First-principles data

Crystal & Symmetry & Method & Volume per atom [Å^3/atom] & observed \\
\hline
AlO3Sc & R-3c, No. 167 & DFT (PBE) & 9.7 & AlO3Sc (Pnma): volume = 9.30 Å³/atom (293 K, diffraction) \\
Ge2SSe & Pmc2_1, No. 26 & DFT-LDA & 20.3 & - \\
Sn3CSi20 & P3m1 & MACE-MPA-0 (machine-learned potential) & 21.1 & - \\
O4SiSn & C222_1, No. 20 & DFT (PBE) & 17.4 & - \\
F6NaRb2Sc & Fm-3m, No. 225 & DFT-LDA & 14.6 & - \\
Al2O4Zn spinel & Fd-3m, No. 227 & rigid-ion Morse (force field) & 9.3 & volume = 9.46 Å³/atom (diffraction) \\
Al2In3N6Sc & P2/m, No. 10 & DFT (PBEsol) & 11.0 & - \\
Cd2HgS3 & P3m1, No. 156 & PET-OMat-S (machine-learned potential) & 26.4 & - \\
TaVO5 & P21/m & DFT (PBE) & 13.3 & TaVO5 (Pnma): volume = 16.19 Å³/atom (diffraction) \\
PtNiSi2 & Pm & DFT (PBEsol) & 13.4 & - \\
MgSn4GeO6 & Pmm2 & r²SCAN+rVV10 & 16.5 & - \\
rock-salt PSc & Fm-3m, No. 225 & PET-MAD-S 1.6 (machine-learned potential) & 18.9 & volume = 18.74 Å³/atom (diffraction) \\
Al2As3In & P3m1, No. 156 & DFT (r2SCAN) & 24.6 & - \\
AsIn3Sb2 & Imm2, No. 44 & PET-OMat-S (machine-learned potential) & 34.1 & - \\
HfSnS4 & Imma & DFT (r2SCAN) & 23.4 & - \\
As2BaCoNi & I-4m2, No. 119 & SevenNet-l3i5 (machine-learned potential) & 20.3 & - \\